{"compound": "Pb2ZrTiO6", "space_group": "Pmm2", "method": "revTPSS", "calculated smallest valence-to-conduction band gap at the same k-point [eV]": 2.436}
{"compound": "Ga6P5As", "space_group": "P3m1", "system": "+2% biaxial strain in the (0001) plane, other dimensions held", "method": "PBE+D3", "calculated smallest valence-to-conduction band gap at the same k-point [eV]": 0.763}
{"compound": "Cs3RbF4", "space_group": "Cmmm", "method": "AM05", "calculated smallest valence-to-conduction band gap at the same k-point [eV]": 5.328}
{"compound": "SnGe7S2Se6", "space_group": "Pm", "system": "+1.6% biaxial strain in the (001) plane", "method": "GLLB-SC", "calculated smallest valence-to-conduction band gap at the same k-point [eV]": 1.628}
{"compound": "MgZnO2", "space_group": "Ama2", "expt.": "MgZnO2 (alloy, P63mc): band gap = 4.5 eV (film)", "method": "HSE06@PBE", "calculated smallest valence-to-conduction band gap at the same k-point [eV]": 3.550}
{"compound": "tetragonal Nb2 O5", "space_group": "I4/mmm", "expt.": "Nb2 O5 (orthorhombic, Pbam): band gap = 3.5 eV", "method": "PBEsol", "calculated smallest valence-to-conduction band gap at the same k-point [eV]": 1.002}
{"compound": "Na4SeSO8", "space_group": "F222", "system": "-1.2% uniaxial strain along [100]", "method": "HSE06+D3(BJ)", "calculated smallest valence-to-conduction band gap at the same k-point [eV]": 5.991}
{"compound": "trigonal S7 Se1 Sn3 Ti1", "space_group": "P3m1", "method": "HSE06", "calculated smallest valence-to-conduction band gap at the same k-point [eV]": 0.936}
{"compound": "trigonal O4 Sn1 Zr1", "space_group": "P-3m1", "system": "under biaxial strain of -1.5% in the (0001) plane", "method": "HSE06@PBE", "calculated smallest valence-to-conduction band gap at the same k-point [eV]": 4.050}
{"compound": "rhombohedral ordered Ge2.5Si0.5N4", "space_group": "R-3m", "system": "under biaxial strain of -1% in the (10-10) plane", "method": "mBJ", "calculated smallest valence-to-conduction band gap at the same k-point [eV]": 3.571}
{"compound": "monoclinic Al3 As4 B1", "space_group": "Cm", "method": "HSE06@PBE", "calculated smallest valence-to-conduction band gap at the same k-point [eV]": 0.941}
{"compound": "B1 LiCl", "system": "under biaxial strain of -2% in the (001) plane", "expt.": "unstrained LiCl (Fm-3m): optical gap = 8.6 eV (lowest absorption peak)", "method": "LDA", "calculated smallest valence-to-conduction band gap at the same k-point [eV]": 6.319}
{"compound": "monoclinic Hg1 P4 Pd1", "space_group": "Pc", "method": "PBE", "calculated smallest valence-to-conduction band gap at the same k-point [eV]": 0.585}
{"compound": "marcasite-type OsP2", "space_group": "Pnnm", "method": "GW (G₀W₀@PBE)", "calculated smallest valence-to-conduction band gap at the same k-point [eV]": 1.027}
{"compound": "monoclinic ordered GeS0.25Se0.5Te0.25", "space_group": "Pm", "system": "under biaxial strain of +2% in the (001) plane", "method": "rev-vdW-DF2", "calculated smallest valence-to-conduction band gap at the same k-point [eV]": 0.740}
{"compound": "rhombohedral ordered Si1.5Ge1.5N4", "space_group": "R3", "method": "PBE", "calculated smallest valence-to-conduction band gap at the same k-point [eV]": 3.217}
{"compound": "rhombohedral Hg2 I6 Pb1", "space_group": "R3m", "method": "PBE+D3(BJ)", "calculated smallest valence-to-conduction band gap at the same k-point [eV]": 1.379}
{"compound": "tetragonal C3 Sn1", "space_group": "P-4m2", "method": "PBE", "calculated smallest valence-to-conduction band gap at the same k-point [eV]": 0.574}
{"compound": "tetragonal Ba1 O6 Pb1 Sn2", "space_group": "I-42m", "method": "HSE06@PBE", "calculated smallest valence-to-conduction band gap at the same k-point [eV]": 2.655}
{"compound": "GeSi2N4", "space_group": "Pm", "method": "PBE", "calculated smallest valence-to-conduction band gap at the same k-point [eV]": 3.757}
{"compound": "MgSnN2", "space_group": "P3m1", "system": "at 16 GPa", "expt.": "MgSnN2 (alloy, Fm-3m) at ambient pressure: band gap = 2.3 eV", "method": "HSE06", "calculated smallest valence-to-conduction band gap at the same k-point [eV]": 1.227}
{"compound": "tetragonal Br2 Hg1", "space_group": "P4_2/nmc", "system": "under biaxial strain of -2% in the (001) plane", "expt.": "unstrained Br2 Hg1 (Cmc21): optical gap = 3.6 eV (from a Tauc plot, at an unstated temperature, by diffuse reflectance)", "method": "GW (G₀W₀@PBE)", "calculated smallest valence-to-conduction band gap at the same k-point [eV]": 2.444}
{"compound": "cubic SrTiO3", "space_group": "Pm-3m", "system": "at 6 GPa", "expt.": "SrTiO3 (cubic perovskite, Pm-3m) at ambient pressure: smallest direct gap = 3.77 eV (single crystal, 300 K, spectroscopic ellipsometry)", "method": "WC", "calculated smallest valence-to-conduction band gap at the same k-point [eV]": 2.217}
{"compound": "2H-WSe2", "space_group": "P63/mmc", "expt.": "smallest direct gap = 1.62 eV (300 K, piezoreflectance)", "method": "GW (G₀W₀@PBE)", "remark": "doubtful", "calculated smallest valence-to-conduction band gap at the same k-point [eV]": 2.344}